First-principles data

| formula | space group | system | method | remark | result | experiment |
|---|---|---|---|---|---|---|
| α-CsPbBr$_{3}$ | - | [110] axis strained uniaxially by +1% | SCAN | - | m$_{h}$* (harmonic average over directions) 0.166 mₑ; energy difference ΔE with respect to the unstrained lattice 0.169 meV per atom; σ$_{uniaxial}$ (tensile > 0) 0.146 GPa | unstrained CsPbBr3 (Pnma): hole mass = 0.26 m_e (angle-resolved photoelectron spectroscopy) |
| Sc$_{2}$Ge$_{2}$O$_{7}$ | C2/m, monoclinic | at a pressure of 9 GPa | mTASK | doubtful | m$_{h}$* (harmonic average over directions) 2.472 mₑ | - |
| C$_{6}$H$_{6}$S$_{6}$ | P2$_{1}$/c, monoclinic | - | PBEsol+D3 | - | m$_{h}$* (harmonic average over directions) 3.580 mₑ | - |
| Sr$_{2}$SnI$_{6}$ | R-3m, rhombohedral | - | r²SCAN+rVV10 | - | m$_{h}$* (harmonic average over directions) 1.909 mₑ | - |